Calculated properties

r²SCAN predicts that Sc2PbSnO6 (space group R3) has a static dielectric constant of 22.

GGA-PBEsol predicts that PbZnSe₂ (space group No. 122) (remark: doubtful) has a static dielectric constant of 38.

r²SCAN predicts that InAl3P2As2 (space group R3m) (at 6 GPa) has a static dielectric constant of 10.

r²SCAN predicts that ordered Mg₀.₂Cd₀.₈S₀.₄Se₀.₆ (space group No. 160) has a static dielectric constant of 9.

r²SCAN gives Cs₂HfCl₄Br₂ (space group No. 12) a static dielectric constant of 7.

GGA-PBEsol gives LiSnNO (space group No. 160) (remark: doubtful) a static dielectric constant of 11.

GGA-PBEsol predicts that CsHHfF₆ (space group No. 1) has a static dielectric constant of 8.

r²SCAN predicts that α′-gallium sesquisulfide (space group No. 9) (under biaxial strain of -1.2% in the (001) plane) has a static dielectric constant of 9. When unstrained Ga2S3 (γ, F-43m) is measured, the static permittivity is 7.5 (298 K, infrared reflectivity).

r²SCAN gives Mg₂PdO₄ (space group No. 65) a static dielectric constant of 9.

GGA-PBEsol predicts that Ga₂Al₄P₃As₃ (space group No. 156) (remark: doubtful) has a static dielectric constant of 12.

SG4 predicts that double perovskite strontium aluminum tantalate (space group No. 225) has a static dielectric constant of 24. In the lab, Sr2AlTaO6 (Fm-3m) shows a static permittivity of 12.

GGA-PBEsol gives CaZrF₆ (calcium hexafluorozirconate) (space group No. 67) a static dielectric constant of 12.

r²SCAN predicts that ordered Ga₀.₄Al₀.₆P₀.₆As₀.₄ (space group No. 44) (at 1 gigapascals) has a static dielectric constant of 11.

r²SCAN gives AlN (aluminum nitride) (space group No. 216) (uniaxially strained by -2% along [110]) a static dielectric constant of 8. As measured, AlN (F-43m) has a static permittivity of 8.07 (film, from the ellipsometric dielectric function).

GGA-PBEsol predicts that Y2ScInN4 (space group Cmmm) (remark: doubtful) has a static dielectric constant of 95.

GGA-PBEsol predicts that Sr₃AsClBr₂ (space group No. 123) has a static dielectric constant of 11.

r²SCAN predicts that ordered Mg₀.₅Cd₀.₂₅Zn₀.₂₅Te (space group No. 115) (at 3 gigapascals) has a static dielectric constant of 8.

r²SCAN gives K3NaH2O2Cl2 (space group Pm) a static dielectric constant of 7.

GGA-PBEsol predicts that ordered AgAlS₀.₅Te₀.₅Se (space group No. 5) (under biaxial strain of +1% in the (001) plane) (remark: doubtful) has a static dielectric constant of 10.

GGA-PBEsol gives MgBr₂ (magnesium bromide) (space group No. 122) (lattice fixed to that of MgCl₂) a static dielectric constant of 5.

GGA-PBEsol gives ordered Rb₀.₅K₁.₅ZnAsH (space group No. 6) a static dielectric constant of 10.

r²SCAN gives Mg6SO3Se2 (space group P1) (+2% biaxial strain in the (100) plane) a static dielectric constant of 8.

GGA-PBEsol predicts that ScVO4 (space group Cmcm) has a static dielectric constant of 14.

GGA-PBEsol gives GaAl2BP4 (space group Amm2) (remark: doubtful) a static dielectric constant of 12.